[DD-PBE0] O-site Cl in amorphous In-Zn mixed oxide ([In]:[Zn] = 1:2), site: O, original coordination: 2 Zn (2.02, 2.04 Å) + 2 In (2.09, 2.16 Å), Fermi level: CBM, reference states: ½Cl2 and ½O2 (remark: a learned potential made the glass; not checked against measurements; one site in one model): formation energy (charge +1) = 1.73 eV, formation energy (charge -1) = 3.69 eV
[r2SCAN ΔSCF] a-InGaZnO (In:Ga:Zn = 2:1:3), Ga atom (neighbours O at 1.82, 1.86, 1.91, 2.06 and 2.15 Å; nearest metal Zn at 2.66 Å), pristine structure from quench run 2 (remark: not checked against measurements; a learned potential made the glass): core-level Ga 2p binding-energy shift (relative to its element's mean in the defect-free film) = -0.11 eV
[ωB97M-V/SMD//B3LYP-D4] formation of Si(OH)(NH2)3 and H2 from SiH(NH2)3 and H2O in aqueous solution, purely implicit solvation in pure water, undissociated molecules at 1 M (remark: checked against only a few measurements): Gibbs energy of reaction at 25 °C = -89.1 kJ/mol, electronic energy of reaction = -78.2 kJ/mol
[DFT-r2SCAN] Si migration along the Σ5 (210)[001] symmetric tilt grain boundary in fcc Cu (remark: this method missed its lab check): segregation energy from its most stable site in bulk Cu (negative if bound) = -0.38 eV
[rev-vdW-DF2] boron ad-atom on a free-standing single sheet of hexagonal BN (remark: not checked against measurements): binding energy of the free neutral atom to the sheet (positive if bound) = 0.68 eV
[B3LYP-D4/C-PCM with no outer waters] aqueous species ReO3F(OH)⁻, distorted trigonal bipyramidal, singlet: O-H bond length of the most positive H = 0.973 Å, zero-point energy = 65.4 kJ/mol, coordination number of Re = 5
[scalar-relativistic MP2] an isolated pair of neutral Se and Pb atoms, lowest electronic state found, relative to the separate atoms (remark: not checked against measurements): interaction energy (0.7 Å apart) = 1036.6 eV, interaction energy (0.8 Å apart) = 627.9 eV, interaction energy (0.9 Å apart) = 385.4 eV, interaction energy (1 Å apart) = 239.3 eV
[r2SCAN+rVV10] freestanding (101)-oriented tetragonal ZrO2 (P42/nmc) thin film with a thickness of 2 cation layers, indexing cell 3.6 Å × 3.6 Å × 5.2 Å, H2O uptake of 4 per 45 Å² per side (remark: not checked against measurements): effective coordination number in cation layer 1 (counted from the surface, mean of both faces) = 5.9
[r2SCAN+rVV10] amorphous SiO2 slab bearing 4.1 OH per square nanometer of surface, band of the Si-O stretch of OH bonded to Si (mixed with the motion of the slab's own bonds; the lower in wavenumber of 2 such; one mode per cell) at the reacting site before the step O-H* + Si2Cl6 → O-Si(SiCl3)Cl2* + HCl (SiCl3 = trichlorosilyl), slab model with a cell area of 1.5 nm² (remark: one small patch, and a learned potential made the glass; less sure, as it couples to atoms that were held): share of the named motion in the band = 60 %
[r2SCAN+rVV10] otherwise adsorbate-free GaN(10-10) surface, reaction C2H5* → H* + C2H4(g) (β-hydride elimination; the group's β H atom goes to a surface Ga atom that is two bonds from its site) at two bonded surface atoms (Ga-C2H5 and N-H), 1.32 nm² simulation cell (remark: not checked against measurements): reaction energy (to the separated products) = 2.28 eV, reaction energy (to the adsorbed products, before desorption) = 1.33 eV, desorption energy of the gaseous product = 0.94 eV
[ωB97X-D3(BJ)] gas-phase protolysis Pt(acac)2 + CH3OH → Pt(CH3O)(acac) + Hacac, Hacac: acetylacetone (enol), acac: acetylacetonate: Pt-O distance (reacting bond in the first reactant) = 1.99 Å, Pt-O Mayer bond order (reacting bond in the first reactant) = 1.21, Hirshfeld charge on the Pt in the first reactant = 0.34 e, H-O distance (reacting bond in the second reactant) = 0.96 Å, H-O Mayer bond order (reacting bond in the second reactant) = 0.98
[DFT-r2SCAN] β-TiCu4, lattice parameters b < a < c: lattice constant a = 4.479 Å, lattice constant b = 4.296 Å, lattice constant c = 12.816 Å [experiment: a = 4.53, b = 4.34, c = 12.92 Å (on the paper's own axes)]
[DFT-r2SCAN] amorphous In-Ga-Zn oxide (In:Ga:Zn = 1:1:2), 36 Zn atoms, defect-free, quenched sample 6 (remark: such values missed their lab check; a learned potential made the glass): mean size of the quadrupole coupling C_Q of ⁶⁷Zn (over all) = 21.5 MHz, mean size of the quadrupole coupling C_Q of ⁶⁷Zn (over the 29 bonded to 4 O) = 22.0 MHz, mean size of the quadrupole coupling C_Q of ⁶⁷Zn (over the 7 bonded to 5 O) = 19.4 MHz
[DFT-r2SCAN] amorphous In-Ga-Zn oxide (In:Ga:Zn = 4:2:3), In atom (bonded to 5 O; 3.75 Å from the defect) at an O vacancy (charge 0; the missing O was bonded to 1 In, 1 Ga and 2 Zn; nearest metals Ga at 1.7 Å, Zn at 1.9 Å, Zn at 2.0 Å, In at 2.9 Å and Ga at 3.2 Å) (remark: such values missed their lab check, which had only other elements; a learned potential made the glass): quadrupole coupling C_Q of ¹¹⁵In = 208 MHz, field-gradient asymmetry η = 0.13
[DFT-r2SCAN] IGZO in P2/m, N dopant on an O site next to a N dopant on an O site, ordered-cation model, ground-state structure for each q (remark: the pair may not be bound; not checked against measurements): lowest principal value of the elastic dipole (positive if it expands the crystal) (charge -2, Fermi level at the valence band top) = -2.9 eV, middle principal value of the elastic dipole (positive if it expands the crystal) (charge -2, Fermi level at the valence band top) = 5.5 eV, highest principal value of the elastic dipole (positive if it expands the crystal) (charge -2, Fermi level at the valence band top) = 5.6 eV
[ωB97M-V//ωB97X-D3(BJ)] e + GeCl4(NH3) → NH3 + GeCl4+ + 2e (dissociative ionization, gas phase) (remark: not checked against measurements): thermochemical threshold energy at 0 K = 11.47 eV
[rev-vdW-DF2] Ni(Me-amd) adsorbed on Al/Ni-terminated NiAl(110) precovered with 4.3 CN per nm², 0.94 nm² cell, Me-amd: N,N'-dimethylacetamidinate (remark: this method missed its lab check on clean surfaces; the surface itself rearranges; the search may have missed a lower arrangement of the layer): formation energy (against Ni(s), CH4(g), NH3(g) and H2(g)) = 3.31 eV, change in adsorption energy from the clean surface (positive if weaker) = -0.61 eV
[HSE06 on r2SCAN+rVV10 geometries] Ti-doped t-HfO2 (P42/nmc, 6.25% Ti on cation sites), in-plane lattice fixed to the polar phase's (001) plane at -3% biaxial strain, most stable orientation of this phase, one Hf30Ti2O64 special quasirandom structure (remark: not checked against measurements; the tetragonal cell is distorted, and is tetragonal only on average): theoretical band gap (counting any defect levels) = 5.2 eV
[RPBE ΔSCF on r2SCAN+rVV10 geometries] bare C54-TiSi2(001), surface Ti atom (bonded to 7 Si, and to Ga of the adsorbate; level with the adsorbate-free surface's top heavy atom) beside reacted GaEt3 (split into C4H10Ga (on Si and Ti) and C2H5 (on Si and Ti)), coverage 0.64 per nm² (remark: its lab check passed, but had no case like this; the thin slab distorts; the surface is metastable, as it has a lower form; its calibration, in a metal, may not carry over; other products may be lower): core-level Ti 2p3/2 binding energy (from the Fermi level, calibrated to one measured line) = 453.95 eV
[rev-vdW-DF2] gaseous Ga2(dmae)2(Me)4 in the saturated vapor over solid Ga2(dmae)2(Me)4, molecular crystal, space group Pna21, hypothetical packing copied from the In analogue (remark: this method missed its lab check on differences between like compounds; melting and decomposition are ignored; this method overstates metal-organics' vapor pressures, on average over tenfold; this functional's sublimation energies depend on the pseudopotentials): mole fraction (at the temperature where the vapor pressure is 1 Torr) = 0.59
[r2SCAN+rVV10] Ga,Ta-codoped polar orthorhombic HfO2 (Pca2₁) with 12.5% Ga and 12.5% Ta on the cation sites, unstressed, one Hf24Ga4Ta4O64 SQS, uniform polarization inversion, SA-type oxygen displacement across the cation planes, Pbcm structure on the path: mean travel of the anions relative to the cations = 0.789 Å, effective charge of an anion over its travel = -2.03 e
[r2SCAN+rVV10] parallel-plate capacitor of wurtzite-type AlN(0001) with both W(110) plates grounded, sharp-interface monodomain model, 12 cation planes, W (bcc, Im-3m) strained to the film's in-plane cell (remark: this method missed its lab check; includes any change in the interface's bonding): change in the electron barrier on polarization switching (pointing away from the electrode minus toward it) = -0.87 eV, change in the electron barrier on polarization switching (pointing away from the electrode minus toward it, scaled to a thick film) = -0.86 eV, effective screening length = -0.028 Å
[harmonic transition-state theory on rev-vdW-DF2] SiH3SiH2SiH2* → SiH2SiH2* + SiH3* on the Si-terminated (10-11) surface of hexagonal MoSi2 (remark: this method missed its lab check on barriers; only an estimate, as no saddle converged; further bonds break past the saddle): log10 of the backward rate constant in s⁻¹ (300 °C, per site at unit coverages) = -1.7
[DFT-HSE06] antimony in Pm-3m, crystal structure from r2SCAN (remark: without dispersion, so weakly bound layers or chains may lie too far apart; the lattice has imaginary phonons at 295 K in one or more functionals): mean Fermi velocity = 18.2 ×10⁵ m/s